First-principles data

When SrGeTe2 (R-3m) is calculated with r2SCAN, the bulk modulus is 42 GPa.
Experimentally, Ta (Im-3m) has a bulk modulus of 200 GPa (bcc). We ran r2SCAN on tantalum metal (Ta) (Im-3m) and found that its bulk modulus is 204 GPa.
We ran r2SCAN on Zn2PtV5 (P-4m2) and found that its bulk modulus is 177 GPa.
When HfSc2HgS6 (I4_1/amd) is calculated with r2SCAN, the bulk modulus is 58 GPa.
When LiB4N4 (C2/m) is calculated with r2SCAN+rVV10, the bulk modulus is 105 GPa.
We ran r2SCAN on LiHoTe2 (I41/amd) and found that its bulk modulus is 39 GPa.
We ran r2SCAN+rVV10 on Al7As5S3 (Pmc2_1) and found that its bulk modulus is 57 GPa.
When SrPoO3 (Pna2_1) is calculated with r2SCAN, the bulk modulus is 53 GPa.
When KNa3GeNb2TeO12 (R3) is calculated with r2SCAN, the bulk modulus is 86 GPa.
When Bi2O5S (P1) is calculated with r2SCAN, the bulk modulus is 49 GPa.
When Li5Si2 (R-3m) is calculated with r2SCAN+rVV10, the bulk modulus is 41 GPa.
When HfPt5Si (P4/mmm) is calculated with r2SCAN, the bulk modulus is 241 GPa.
We ran r2SCAN+rVV10 on NdKCl4 (P4/mmm) and found that its bulk modulus is 35 GPa.
When PrClF2 (Pnma) is calculated with r2SCAN+rVV10, the bulk modulus is 67 GPa.
When Pr3CsCTe3 (P6_3/m) is calculated with r2SCAN+rVV10, the bulk modulus is 12 GPa.
We ran r2SCAN on Y3Si2N (P4/mbm) and found that its bulk modulus is 103 GPa.
In experiments on CuAlO2 (R-3m), the bulk modulus is 200 GPa (high-pressure X-ray diffraction). We ran r2SCAN+U on 2H-CuAlO2 (P63/mmc) and found that its bulk modulus is 185 GPa.
When B2 iron rhodium is calculated with r2SCAN, the bulk modulus is 215 GPa.
When BiGa8As7 (F-43m) is calculated with r2SCAN, the bulk modulus is 67 GPa.
We ran r2SCAN on Ga2AgLiO4 (P-3m1) and found that its bulk modulus is 147 GPa.
We ran r2SCAN on Ru4Na3O12 (P1) and found that its bulk modulus is 69 GPa.
We ran r2SCAN+D4 on Hg3Ra5Sb (Cmmm) and found that its bulk modulus is 20 GPa.
When ZrGeAs (P4/nmm) is calculated with r2SCAN, the bulk modulus is 118 GPa.
Experiment gives LuVO4 (I41/amd) a bulk modulus of 147 GPa (powder, high-pressure X-ray diffraction in methanol-ethanol). When scheelite-type LuVO4 (I41/a) is calculated with PBEsol, the bulk modulus is 162 GPa.
We ran r2SCAN on TaScGe4 (Amm2) and found that its bulk modulus is 112 GPa.
We ran r2SCAN on KLa2AlSe5 (I4/mcm) and found that its bulk modulus is 48 GPa.
When KTlZn2B2O6 (P-1) is calculated with r2SCAN, the bulk modulus is 32 GPa.
When RhNiBa2P2 (Cmc2_1) is calculated with r2SCAN, the bulk modulus is 73 GPa.
When Ni3Nb2Si Laves phase is calculated with PBEsol, the bulk modulus is 233 GPa.
We ran r2SCAN on PtBa2 (P4_2/mnm) and found that its bulk modulus is 26 GPa.
We ran r2SCAN on MgSc2Se4 (P6122) and found that its bulk modulus is 63 GPa.
When AlPt8IrCo4Fe2 (P4/mmm) is calculated with r2SCAN, the bulk modulus is 227 GPa.